Crystal & Symmetry & Theory & Remark & Volume [Å³ per atom] & expt. \\
\hline
B2 RuAl & Pm-3m & LAK & - & 13.6 & volume = 13.39 Å³/atom (diffraction) \\
In$_3$As$_2$P & Cmc2$_1$ & PBEsol & - & 27.2 & - \\
In2CS & R-3m & r2SCAN & - & 16.9 & - \\
InMg$_2$Ca$_8$ & Imm2 & PET-MAD-S 1.6 (machine-learned potential) & - & 36.0 & - \\
Mn2In3 & P4/m & r2SCAN & not the ground state & 20.3 & - \\
Ga$_2$TeSe$_4$ & C2/m & rVV10 & - & 27.2 & - \\
Ga$_2$Ni$_2$YMg & P-3m1 & SevenNet-l3i5 (machine-learned potential) & - & 16.9 & - \\
Ca5PdAg4 & P4/mmm & r2SCAN & - & 24.2 & - \\
AlInSrTe$_4$ & P4/nbm & HSE06 & - & 35.5 & - \\
Zn$_2$Cd$_3$Te$_5$ & Cm & r2SCAN+D3(BJ)-ATM & - & 32.0 & - \\
Pd$_2$ZrLa & P4/mmm & PBEsol & - & 20.8 & - \\
W3B4 & Immm & MACE-MPA-0 (machine-learned potential) & - & 9.7 & - \\
ZnCdSn2O6 & R32 & HSE06 & - & 11.9 & - \\
rock-salt YN & Fm-3m & r2SCAN & - & 14.7 & volume = 14.65 Å³/atom (diffraction) \\
Ni$_2$PdB & Cmcm & r2SCAN & - & 10.3 & - \\
InSbTe$_3$ & P2/m & LDA & - & 30.4 & - \\
RuFe$_5$Ti$_3$Ge$_3$ & Imm2 & BEEF-vdW & - & 12.5 & - \\
SnCa$_2$SiO$_6$ & C2/m & WC & - & 10.9 & - \\
Ru2CuAl & P4/mmm & MACE-MPA-0 (machine-learned potential) & - & 13.2 & - \\
InAg$_6$Ni$_3$Sb & Cm & HSE06 & - & 16.4 & - \\
IrZrP & Pnma & r2SCAN & - & 15.4 & - \\
Sr$_6$Se$_2$TeS$_3$ & Cm & r2SCAN & - & 30.3 & - \\
PbZnCa & P6$_3$mc & PBEsol & - & 24.1 & - \\
ZnRh$_5$Mo$_4$ & P4/mmm & PBEsol & - & 14.1 & - \\